Computed values

| Crystal | Space group | System | Method | Remark | Result | observed |
|---|---|---|---|---|---|---|
| MgO | Fm-3m | (0 0 1) facet, thickness t = 4.3 Å | PBE+D4 | - | E_vac − E_VBM 5.2 eV | MgO (Fm-3m): ionisation energy 9.1 eV (UPS) |
| AlGaAs2 | Pmn21 | (1 0 0) facet, thickness t = 6.1 Å | DFT (r2SCAN) | - | mean nearest-neighbour distance 2.438 Å; vertical distance between the film's topmost and bottommost nuclei 4.477 Å; shortest nearest-neighbor distance 2.422 Å | - |
| GeSnO4 | Cmmm | substitutional Cl impurity at the O site (next to 2 Ge and 1 Sn), on 1 of 16 sublattice sites | DFT (PBEsol) | - | energy of substitution 3.3 eV | - |
| Ga3As2Sb | Imm2 | (0 1 0) facet, thickness t = 18.8 Å | r2SCAN+rVV10 | doubtful: it includes the strain energy of another functional's geometry | surface energy γ 0.8 J m⁻² | - |
| vulcanite CuTe | - | two-dimensional (2D) nanosheet, 1 monolayer | optB86b-vdW | - | density of states N(E) averaged over approximately E_F ± 0.2 eV 0.344 states/eV per atom | - |
| PdNa2As2 | Cmcm | (1 0 0) facet, thickness t = 12.0 Å | HSE06@PBE | - | E_vac − E_VBM 3.9 eV | - |
| oP10-FeB4 | - | - | PET-OMat-S (machine-learned potential) | - | formation energy -0.2 eV per atom | - |
| B2 CoAl | - | - | MEAM (force field) | - | volume per atom 12 Å³ per atom | - |
| 3R-MoS2 | R3m | sheet, 1 layer | non-SCC DFTB+LJ (tight binding) | - | calculated E_gap 2.1 eV | - |
| MgLu | P-6m2 | (11-20) surface, 8.2 Å film | DFT (PBEsol) | - | surface energy γ 1.0 J m⁻² | - |
| CdZn3O4 | P-43m | - | DFT (PBE) | - | formation energy -1.3 eV per atom | - |
| bcc Cs | - | - | WC | - | density of states N(E) averaged over approximately E_F ± 0.4 eV 1.183 states/eV per atom | - |
| Mg2Cd4S5Te | P3m1 | neutral native S interstitial, 48-atom cell, chemical potentials of the pure elements | DFT (PBE) | - | E_form 1.3 eV | - |
| stannite SnCdCu2S4 | I-42m | neutral vacant Cd site, 32-atom cell, chemical potentials of the pure elements | DFT-LDA | doubtful: it includes the strain energy of another functional's geometry | E_form 2.5 eV | - |
| hcp Y | P63/mmc | (10-11) surface, 13.6 Å film | DFT (PBEsol) | - | electron work function 3.2 eV | Y (P63/mmc): work function 3.1 eV (photoelectric measurement) |
| GaCu6Ti | P4/mmm | substitutional Hg impurity at the Ga site, on 1 of 4 sublattice sites | DFT (PBE) | - | energy of substitution 0.9 eV | - |
| Si3C2Ge | P3m1 | substitutional Bi impurity at the Ge site, on 1 of 4 sublattice sites | DFT (r2SCAN) | doubtful: it includes the strain energy of another functional's geometry | energy of substitution 2.6 eV | - |
| TaLaBa2O6 | C2/m | neutral vacant O site (4-fold site), 30-atom supercell | DFT (PBEsol) | - | mean outward displacement of first-shell atoms from the defect site 0.024 Å; largest displacement magnitude among host-lattice atoms 0.134 Å | - |
| NbS2Cl2 | C2/m | two-dimensional (2D) nanosheet, number of layers: 2 | DFT-LDA | - | conduction band minimum below the vacuum level 4.3 eV | - |
| ZrHf2S2Se4 | Cm | two-dimensional (2D) nanosheet, number of layers: 2 | PBE0@PBE | - | conduction band minimum below the vacuum level 4.5 eV | - |
| K2CdSe2O6 | R-3m | Sr substituting for K, 25% Sr | rSCAN | - | calculated max. energy gap near E_F 3.707 eV; calculated energy gap between occupied and unoccupied states 0.000 eV | undoped K2CdSe2O6 (R-3m): band gap 4.77 eV (powder, UV-vis diffuse reflectance) |
| CoHfB | P-62m | - | SevenNet-0 (machine-learned potential) | - | formation energy -0.7 eV per atom | - |
| CdMgB4H16 | Cmm2 | - | WC | doubtful: it includes the strain energy of another functional's geometry | E_mix (ref. MgB2H8 and CdB2H8, both P42nm) 0.652 meV per atom | - |
| FeBC | P63mc | (10-10) facet, thickness t = 4.7 Å | DFT (PBEsol) | doubtful: the cells may differ in a second way, such as a distortion that only some of them made, so their differences needn't come from the stated change | net magnetization 0.8 μB/atom | - |
| khatyrkite (CuAl2) | - | - | rSCAN | - | density of states N(E) averaged over approximately E_F ± 0.4 eV 0.326 states/eV per atom | - |
| Si2GeC | P63mc | substitutional B impurity at the C site, on 1 of 8 sublattice sites | DFT (r2SCAN) | - | density of states N(E) averaged over approximately E_F ± 0.4 eV 0.108 states/eV per atom | - |
| Be3B2O6 | P42/mnm | - | DFT (PBEsol) | - | m_e* 0.87 m₀ | - |
| MoTiS2Se2 | P-6m2 | neutral antisite Se on the S sublattice, 24-atom cell, chemical potentials of the pure elements | PBE+D3(BJ) | - | E_form 0.4 eV | - |
| W3Mo2Si10 | C2/m | (001) surface, 14.8 Å film | DFT (r2SCAN) | - | electron work function 5.1 eV | - |
| MoVLi2O4 | C2/m | (0 1 0) facet, thickness t = 5.5 Å | DFT (PBEsol) | - | electron work function 3.3 eV | - |
| Al3AsSb2 | P3m1 | (11-20) facet, thickness t = 4.2 Å | DFT (PBE) | - | calculated E_gap 1.6 eV | - |
| Al2LiNaSe4 | C2221 | (1 0 0) facet, thickness t = 9.1 Å | r2SCAN+rVV10 | - | E_vac − E_VBM 5.0 eV | - |